First-principles data

At the r2SCAN+rVV10 level, PbGeTeSe in R3m shows a volume of 28.4 A^3/atom.

According to r2SCAN+rVV10, Na₂SnBi in P4/mmm has a volume of 26.6 A^3/atom.

According to r2SCAN+rVV10, La₆Mg₂P₃S₄ in R3̄m has a volume of 24.5 A^3/atom.

At the r2SCAN level, Mn₂Fe₃Ni₃ in Pmm2 shows a volume of 12.0 A^3/atom.

According to r2SCAN, CaWB4 in Pbam has a volume of 10.5 A^3/atom.

According to r2SCAN, LiRu₂O₄ in Fd3̄m has a volume of 10.6 A^3/atom.

According to r2SCAN, VNiB in Pnma has a volume of 9.4 A^3/atom.

Experiment gives LaMg (Pm-3m) a volume of 31.05 Å³/atom (diffraction). According to r2SCAN, CsCl-type LaMg has a volume of 31.5 A^3/atom.

At the r2SCAN+U level, Ca₄CrRhV₂O₁₂ in P1̄ shows a volume of 10.8 A^3/atom.

At the r2SCAN level, K₇Pd₆Se₁₂I in R3m shows a volume of 28.2 A^3/atom.

According to HSE06, Cd4SeS3 in Pmn21 has a volume of 26.3 A^3/atom.

According to r2SCAN, Ca₃ZnO in Pm3̄m has a volume of 22.2 A^3/atom.